Crystal  Space group  System  expt.  Method  Remark  Volume [Å³ per atom]
In$_2$GaTe$_2$Se  Immm, no. 71  under 3 GPa  -  PBEsol  -  25.0
ordered Hf$_{0.25}$Ti$_{0.75}$Si$_2$  C222, no. 21  under biaxial strain of -3.6% in the (001) plane  -  PET-MAD-S 1.6 (machine-learned potential)  -  13.6
rhenium(VI) oxide (ReO$_3$)  P6$_3$22, no. 182  under biaxial strain of +1.5% in the (0001) plane  unstrained ReO3 (Pm-3m): volume = 13.02 Å³/atom (diffraction)  MACE-MPA-0 (machine-learned potential)  -  12.2
MgCd$_2$Zn$_3$O$_6$  Cm, no. 8  under 15 GPa  -  PBEsol  -  11.9
PtIrGeSi  Pmn2$_1$, no. 31  -  -  PBE  -  15.6
CdZnCl4  I-4  -  -  MACE-MPA-0 (machine-learned potential)  doubtful: it relaxed to a cell whose proportions differ from the given one's by over 8%  32.8
ordered Ge$_{0.5}$Si$_{2.5}$N$_4$  R-3m, no. 166  under 9 GPa  -  PBEsol  -  8.4
PtGe  P213  -  PtGe (Pnma): volume = 16.08 Å³/atom (diffraction)  MACE-MPA-0 (machine-learned potential)  -  16.6
GeTiO$_4$  Cmmm, no. 65  -  -  MACE-MPA-0 (machine-learned potential)  -  10.2
RbAl$_3$C$_5$  Amm2, no. 38  -  -  PBEsol  -  21.1
RuIrSi$_4$  P4/mmm, no. 123  under biaxial strain of +2% in the (110) plane  -  PBE  -  15.5
Co2FeIn  P4/mmm  -  Co2FeIn (Fm-3m): volume = 11.67 Å³/atom (diffraction)  PBE  -  13.4